TaWC [P3m1], (11-20) surface, 4.6 Å film / GGA-PBEsol / work function Φ 3.89 eV
B2 AlPt(110), 17.3 Å thick layer / GGA-PBEsol / nearest-neighbor distance averaged over all atoms 2.603 angstrom / slab thickness between the outermost nuclei 15.24 angstrom / shortest interatomic contact 2.520 angstrom
Al2Sc2YN5 [R3m, #160], point defect V_Sc^{0} (site 2 of 2), 40-atom cell, μi = μi(pure element) / SevenNet-0 (machine-learned potential) / defect formation energy 7.84 eV
Pd4Si3Ge [R3] / PW91 (remark: doubtful: it includes the strain energy of another functional's geometry) / heat of formation -0.33 eV per atom
LiAg2Cd [Fm-3m] / LDA / near-Fermi-level density of states (DOS, window half-width ≈ 0.4 eV) 0.299 states/eV per atom
Pb4S3Se [Cmmm], under +1.5% of biaxial strain in the (001) plane ({110} on the underlying cubic axes) / GGA-PBE / a-axis length 8.703 angstrom / b 12.31 angstrom / c-axis lattice parameter 4.240 angstrom
HgCsSb [P63/mmc, #194], point defect Te_Sb, 1-in-8 replacement / MACE-MPA-0 (machine-learned potential) / ΔE_sub -0.60 eV
Bi2Sb2Se3Te3 [Cm] / PBE+D3(BJ) / a-axis length 7.285 angstrom / b 4.206 angstrom / c-axis lattice parameter 19.58 angstrom
TiSi(100) [Cmmm, #65], 9.1 Å thick layer / GGA-PBE (remark: doubtful: it includes the strain energy of another functional's geometry) / specific surface energy 1.46 J/m^2
NbTaAsP [Imm2, #44] / SevenNet-l3i5 (machine-learned potential) / volume 17.0 Å3/atom
SiGe(0001) [R-3m, #166], 6.5 Å thick hydrogen-passivated film / PBE0@PBE / ionization energy 5.49 eV
B-type Sc2O3 [C2/m], neutral Sc vacancy (site 3 of 3), 45-atom cell, Sc-rich / SevenNet-l3i5 (machine-learned potential) / defect formation energy 11.63 eV
Os2LuSi2(100) [I4/mmm, #139], 6.2 Å thick layer / r²SCAN+rVV10 (remark: doubtful: it includes the strain energy of another functional's geometry) / specific surface energy 2.83 J/m^2
SnSb2Te4 [R-3m, #166] / r²SCAN+rVV10 / volume 32.7 Å3/atom; vs measured: volume = 31.94 Å³/atom (diffraction)
Ag2HgSiTe4 [I-42m], (100) surface, 12.6 Å film / rev-vdW-DF2 / ionization energy 5.37 eV
TiSiN2O(010) [Cc, #9], 5.8 Å thick layer / r²SCAN (remark: doubtful: it includes the strain energy of another functional's geometry) / specific surface energy 1.66 J/m^2